DFT results

| compound | symmetry | system | experimental value | functional | result |
|---|---|---|---|---|---|
| Ba3Fe2O6 | I4/mmm | - | - | r2SCAN+U | pressure derivative of the highest zone-centre vibrational frequency 2.57 cm⁻¹ per GPa; mode Grüneisen parameter γi for the highest zone-centre optical mode 0.45; pressure derivative of the highest Raman-active phonon frequency 2.57 cm⁻¹ per GPa; smallest zone-centre mode Grüneisen parameter γi (ω > 50 cm⁻¹) 0.45; B (hydrostatic compression) 105 GPa; highest zone-centre vibrational wavenumber excluding the longitudinal-optical (LO) shift 600 cm⁻¹ |
| Fe5B3 | I4/mcm | - | - | phonons alone in PBEsol, with the spins held in order, at 300 K | mean free path of conduction electrons at 300 K limited by lattice vibrations alone 3.0 nm; electron-phonon resistivity ρe-ph at T = 300 K 45.06 μΩ-cm |
| Y2O2Se | P-3m1 | - | - | r²SCAN | lattice contribution to the thermal conductivity along a at 300 K (Boltzmann transport, r2SCAN functional) 15.75 W m⁻¹ K⁻¹; lattice contribution to the thermal conductivity along b at 300 K (Boltzmann transport, r2SCAN meta-GGA) 15.75 W m⁻¹ K⁻¹; c-axis κ_lat at 300 K from first-principles Boltzmann transport (r²SCAN) 13.57 W m⁻¹ K⁻¹; κ-weighted median phonon MFP (r2SCAN, BTE, 300 K) 39.1 nm; directionally averaged lattice thermal conductivity κl at 300 K for a monoisotopic composition (Peierls–Boltzmann equation, r2SCAN) 15.66 W m⁻¹ K⁻¹; Γ_4ph/Γ_total of heat-carrying phonons at 300 K (r2SCAN, BTE) 4.9 % |
| Rb2Sb4S7 | P21/c | - | - | DD-r2SCANH with spin-orbit coupling | DD-r²SCANH Eg(min. direct) − Eg(fundamental) 0.07 eV |
| Sr2Cu3O4Cl2 | I4/mmm | - | volume 17.07 Å³/atom (diffraction) | r²SCAN | volume per atom 17 A^3/atom |
| rhombohedral FeF3 | - | - | ordered moment 4.45 μB (rhombohedral, for Fe, neutron diffraction), saturation magnetisation 0.004 T (300 K, weak net moment of antiferromagnet) | r2SCAN+U | maximum local magnetic moment 4.08 μ_B; net magnetization 0.00 T; energy change from FM to the most stable non-FM ordering -135 meV per magnetic atom |
| RaCuCdF7 | P21/c | - | - | r2SCAN+U | heat of formation -2.7 eV/atom |
| SrNi2Ge | P63/mmc | - | - | r2SCAN, from the optical spectrum | conduction-electron plasma energy 5.33 eV |
| HgZnGe2As4 | I-4 | - | - | HSE06+D3 | heat of formation -0.1 eV/atom |
| Mg2GaSbN4 | Pc | donors: 5, acceptors: 5, bias: 0.3 | - | Kwant, on bands from HSE06 with spin-orbit coupling | tunnel current density J_tun at a reverse voltage of 0.3 V -2.1 log₁₀ of A/cm²; zero-bias specific tunnel resistance 3.2 log₁₀ of Ω cm²; peak forward tunneling current density -5 log₁₀ of A/cm² |
| BaCrO4 | Pnma | - | - | r2SCAN, on the structure from r2SCAN | ε∞ (r2SCAN) 3.45 |
| Ag4HgGe2S7 | Cc | - | - | r²SCAN | modulus of rigidity (G) 14 GPa; elastic modulus (E) 39 GPa |
| BiGe2Te4 | Cmcm | - | - | r2SCAN+rVV10 | ρ 7.09 g/cm3; decomposition energy (negative if stable) 127 meV atom⁻¹; E_coh per atom 2.98 eV/atom; density of states at the Fermi level 0.56 per eV per atom |
| double perovskite NiMnIn2O6 | - | - | - | HSE06, on the structure from r2SCAN+U, of the electrons alone, at long wavelengths | refractive index n (HSE06) 2.392; birefringence at the HSE06 level 0.057 |
| Ba2AmHfO6 | P4/mmm | - | - | HSE06 | calculated smallest direct band-gap energy Eg,dir 2.62 eV |
| TaAl2 | Immm | - | - | r²SCAN | net magnetization 0.0 μ_B/atom |